[r2SCAN+D3(BJ)-ATM+SOC] PtMo2Ta (P42/mmc): density of states within about 0.2 eV of the Fermi energy = 1.025 states/eV per atom
[vdW-DF-cx] ZnRbAs (P63/mmc): V/N = 28 A^3/atom
[optB88-vdW] Pt2SnS6 (C2/m): me* = 0.60 m_0
[PET-OMat-S (machine-learned potential)] hR24-WB3: lowest zone-center optical phonon frequency (negative if imaginary) = 171.5 1/cm
[MACE-MPA-0 (machine-learned potential)] RuCuAg2 (P4mm): lowest zone-center optical phonon frequency (negative if imaginary) = 77.63 1/cm
[DD-r2SCANH] ordered SrHf0.5Zr0.5O3 (Cm): calculated VBM–CBM gap = 6.5 eV
[HSE06] Y2SbTe (P4/mmm): bulk modulus B0 = 66 GPa
[vdW-DF-cx] AuRb3CsICl2 (Pm): me* = 0.69 m_0
[r2SCAN+rVV10] PbSnSr2O6 (Cm): formation energy = -2.2 eV/atom
[r²SCAN] GaP (P-6m2): V/N = 17 A^3/atom; vs experiment: GaP (F-43m): volume = 20.24 Å³/atom (diffraction)
[PET-OMat-S (machine-learned potential)] AlInBP3 (Cm): V/N = 19 A^3/atom
[r²SCAN] BaSrAl2Ga2O8 (P-3): density = 4.611 g cm⁻³, mean nearest-neighbour distance = 1.909 Å, length of lattice vector a = 5.324 Å, length of lattice vector c = 8.016 Å, mean interatomic distance between aluminum and its 4 nearest neighbouring atoms = 1.758 Å, mean interatomic distance between gallium and its 4 nearest neighbouring atoms = 1.840 Å
[rVV10] Ti2Se3Te (P-6m2): formation energy = -0.8 eV/atom
[SCAN+rVV10] Zn3RuLa2 (R-3m) (remark: doubtful: it includes the strain energy of another functional's geometry): formation energy = -0.3 eV/atom
[MACE-MPA-0 (machine-learned potential)] Na2PbGeCl6 (R3): modulus of rigidity (Hill average) = 5.85 GPa, Hill Young's modulus EH = 14.51 GPa, elastic stiffness c11 = 18.35 GPa, elastic stiffness c12 = 7.37 GPa, elastic stiffness c13 = 4.71 GPa, elastic stiffness c33 = 14.64 GPa
[r2SCAN+D4+SOC] GaB4As5 (Cm) (remark: doubtful: it includes the strain energy of another functional's geometry): formation energy = -0.1 eV/atom
[r²SCAN] GaAsO4 (F-43m): V/N = 21 A^3/atom; vs experiment: GaAsO4 (P3121): volume = 13.61 Å³/atom (173 K, diffraction)
[HSE06+BSE] chalcopyrite BeGeN2: refractive index n at 589 nm with electron-hole interaction = 2.332
[r²SCAN] CrGe (P213), +1.5% biaxial strain in the (001) plane: density = 7.278 g cm⁻³, mean nearest-neighbour distance = 2.484 Å, smallest first-neighbour distance of germanium = 2.484 Å, distance from germanium to the furthest atom in its first coordination sphere = 3.012 Å, lattice strain perpendicular to the (001) planes = -0.731 %
[LDA] Ti2B (R-3m) (remark: without LO-TO splitting): highest optical phonon frequency at Γ = 562 1/cm
[r²SCAN] SnAg2F6 (P-31m), on the lattice of Na2SnF6 (remark: without LO-TO splitting): highest optical phonon frequency at Γ = 632 1/cm
[r²SCAN] MoB3 (R-3m): density of states within about 0.2 eV of the Fermi energy = 0.113 states/eV per atom
[rev-vdW-DF2] CuPtHfSi2 (I-4m2): density of states within about 0.2 eV of the Fermi energy = 0.239 states/eV per atom
[PBEsol] B3N2P (I-4m2), at 9 GPa: lowest zone-center optical phonon frequency (negative if imaginary) = 349.3 1/cm
[BEEF-vdW] Nb2Rh (I4/mcm): V/N = 17 A^3/atom
[r²SCAN] Mg2RaTeS2 (Immm): lowest zone-center optical phonon frequency (negative if imaginary) = -34.80 1/cm, average high-frequency dielectric constant = 5.122, static refractive index n(0) averaged over directions = 2.263
[HSE06] Si2Ge3C (Imm2): modulus of rigidity (Hill average) = 78.77 GPa, Hill Young's modulus EH = 189.4 GPa, polycrystalline Poisson's ratio ν (Hill average) = 0.202, empirical Vickers hardness estimate = 11.89 GPa, longitudinal wave velocity of the polycrystalline aggregate = 6.893 km/s, S-wave velocity of the polycrystalline material = 4.212 km/s
[vdW-DF-cx] SrSeO4 (I41/a), -1.5% biaxial strain in the (001) plane: V/N = 14 A^3/atom; vs experiment: unstrained SrSeO4 (P21/c): volume = 14.52 Å³/atom (diffraction)
[LDA] orthorhombic SnTi3: density of states within about 0.2 eV of the Fermi energy = 0.929 states/eV per atom
[r²SCAN] NiPdBr6 (R-3) (remark: not the ground state): V/N = 25 A^3/atom
[mBEEF] CuAl2 (P21/m): V/N = 14 A^3/atom; vs experiment: CuAl2 (I4/mcm): volume = 14.96 Å³/atom (diffraction)
[TPSS] Ni2B (I4/mcm), -1.2% uniaxial strain along [001]: density of states within about 0.2 eV of the Fermi energy = 0.617 states/eV per atom